First-principles data

When AgAlS2 (I-42d) is measured, the volume is 20.80 Å³/atom (diffraction). According to PBE, chalcopyrite silver aluminum sulfide has a volume of 21.7 Å³ per atom. According to r2SCAN, trinickel silicide (Ni₃Si) [Pm3̄m] (at 3 GPa) has a volume of 10.3 Å³ per atom. At the r2SCAN level, β-cobalt aluminide shows a volume of 11.3 Å³ per atom. Measurements on RbLaS2 (R-3m) find a volume of 30.54 Å³/atom (293 K, diffraction). According to MACE-MPA-0 (machine-learned potential), RbLaS2 [R-3m] has a volume of 31.3 Å³ per atom. In the lab, InPS4 (I-4) shows a volume of 23.87 Å³/atom (diffraction). According to AM05, InPS₄ [I4̄] has a volume of 25.2 Å³ per atom. According to PET-OMat-S (machine-learned potential), GaInN₂ [I4̄2d] has a volume of 13.8 Å³ per atom. As measured, SrCu5 (P6/mmm) has a volume of 16.21 Å³/atom (diffraction). According to PBEsol, CaCu5-type SrCu5 [P6/mmm] has a volume of 15.4 Å³ per atom. As measured, ZnO (P63mc) has a volume of 11.80 Å³/atom (diffraction). According to PBE+D3, wurtzite ZnO [P63mc] has a volume of 12.3 Å³ per atom. Experimentally, ZnCO3 (R-3c) has a volume of 9.39 Å³/atom (diffraction). At the RPBE level, smithsonite (zinc carbonate) shows a volume of 10.2 Å³ per atom. At the r2SCAN level, Zr₃HfN₄ [Cmmm] shows a volume of 11.9 Å³ per atom. At the PBEsol level, TiHfCO [P4/mmm] shows a volume of 10.8 Å³ per atom. When unstrained KTaO3 (Pm-3m) is measured, the volume is 12.69 Å³/atom (298 K, diffraction). According to PW91, KTaO3 [Pm-3m] (+2% biaxial strain in the (001) plane) has a volume of 13.5 Å³ per atom. According to PET-OMat-S (machine-learned potential), GaAlN₂ [P4/mmm] has a volume of 9.1 Å³ per atom. Experimentally, OsS2 (Pa-3) has a volume of 14.79 Å³/atom (diffraction). According to r2SCAN, osmium disulfide (OsS₂) [P4₂/mnm] has a volume of 17.4 Å³ per atom. According to PBE, In3AlAs4 [P-4m2] has a volume of 27.9 Å³ per atom. Experimentally, unstrained PdCu (Pm-3m) has a volume of 13.34 Å³/atom (diffraction). According to MACE-MPA-0 (machine-learned potential), B2 PdCu [Pm3̄m] (uniaxial strain ε = -1% along [110]) has a volume of 13.8 Å³ per atom.